DFT results

[HISS] Hf2Co3Ge, (10-10) film, about 9 Å thick (on the ordered crystal's own axes), with Cu for the outermost Co: density of states within about 0.2 eV of the Fermi level = 0.424 states/eV per atom
[HSE06] monoclinic InSeO3F (#11), substitutional P impurity at the O site (P_O) (2-fold site), 1 in 12: substitution energy = 4.7 eV
[rVV10] trigonal Sn2TeS6 (#162), 2D sheet, 1 layer: ionization energy = 6.4 eV
[HSE06] tetragonal Sr2AlBiO6 (#87), (100) facet, 8.3 Å film: computed band gap = 1.6 eV
[GAM] monoclinic KAuCl2 (#12) (remark: doubtful): hole mass (harmonic mean over directions) = 2.445 m_e
[r2SCAN] rhombohedral ZrWTi3C5 (#160): density of states within about 0.4 eV of the Fermi level = 0.244 states/eV per atom
[LDA] tetragonal ordered Ga0.6Al0.4As (#119), (100) facet, 8.0 Å film: ionization energy = 5.3 eV
[PET-MAD-S 1.6+D3(BJ) (machine-learned potential)] macedonite (PTO): elastic constant C44 = 56.55 GPa, Poisson's ratio (Hill average) = 0.251, longitudinal speed of sound in a polycrystal = 4.299 km/s, transverse speed of sound in a polycrystal = 2.478 km/s, elastic Debye temperature = 352.3 K; vs lab value: C44 65 GPa (perovskite, 300 K, Brillouin scattering), Poisson's ratio 0.2 (perovskite, ceramic, approximate), Debye temperature 337 K (polycrystal, calorimetric, specific heat)
[r2SCAN] cubic Pu3Ga (#221), (111) facet, 10.3 Å film (remark: not the ground state; doubtful: it includes the strain energy of another functional's geometry): surface energy = 1.1 J/m2
[r2SCAN+D3(BJ)-ATM] cubic Ba2ZrGeO6 (#225), neutral Cu interstitial defect (Cu_i), 40-atom cell, from the pure elements: formation energy = 7.2 eV
[r2SCAN+D3(BJ)] ordered In0.25Ga0.75Se0.75S0.25, neutral vacant Se site (Vac_Se) (next to 3 Ga) in a sheet, 48-atom cell (remark: doubtful): ionization energy = 5.7 eV
[r2SCAN] rhombohedral Ru2CoNi (#166), (11-20) facet, 6.5 Å film: density of states within about 0.2 eV of the Fermi level = 1.116 states/eV per atom, spin polarisation near the Fermi level = -9.18 %, largest spin moment on one atom = 2.015 μB
[PBEsol+D3(BJ)] trigonal TeP2O6F2 (#147), 2D sheet, 2 layers: electron affinity = 3.3 eV
[HSE06] tetragonal CaIn6Sn (#123), neutral vacant In site (Vac_In) (site 1 of 2), 32-atom cell: density of states within about 0.4 eV of the Fermi level = 0.391 states/eV per atom
[HSE06+D3] monoclinic PdP2S6 (#5), 2D sheet, 3 layers: computed smallest direct gap = 1.670 eV, hole mass (harmonic mean over directions) = 0.578 m_e
[r2SCAN+D3(BJ)] hexagonal SnSSe (#186), 2D sheet, 1 layer: hole mass (harmonic mean over directions) = 0.388 m_e